| Crystal | Symmetry | System | Theory | Average volume per atom [Å³ per atom] | experiment |
|---|---|---|---|---|---|
| Ta3AlC2 | P63/mmc | +1% uniaxial strain along [0001] | PET-OMAD-S (machine-learned potential) | 13 | unstrained Ta3AlC2 (P63/mmc): volume = 13.32 Å³/atom (293 K, diffraction) |
| BiLa3O3 | C2/m | - | SevenNet-l3i5+D3(BJ) (machine-learned potential) | 22 | - |
| YSeF | P6_3/mmc | - | PET-MAD-S 1.6 (machine-learned potential) | 18 | YSeF (Pnma): volume = 21.28 Å³/atom (diffraction) |
| NbRuRhPt | Pmmm | - | r²SCAN-L | 15 | - |
| Cu4AuHf | F-43m | under biaxial strain of +1% in the (001) plane | GGA-PBEsol | 14 | - |
| β-PtO2 | - | -4.5% strain applied along the [001] axis | SG4 | 10 | - |
| PbFCl-type LaSF | - | - | PBEsol+D3(BJ) | 18 | volume = 18.96 Å³/atom (diffraction) |
| dhcp Pd | P63/mmc | - | LDA+SOC | 14 | Pd (Fm-3m): volume = 14.75 Å³/atom (diffraction) |
| AlZnPt2Sr | I-4m2 | - | MACE-MPA-0 (machine-learned potential) | 20 | - |
| IrNaCs2F6 | Fm-3m | - | r²SCAN | 17 | - |
| Y3Ru2Cu | P4/mmm | - | PET-OMat-S (machine-learned potential) | 20 | - |
| ordered Ta0.5Nb0.5PtPd4 | C2/m | - | r²SCAN-L | 16 | - |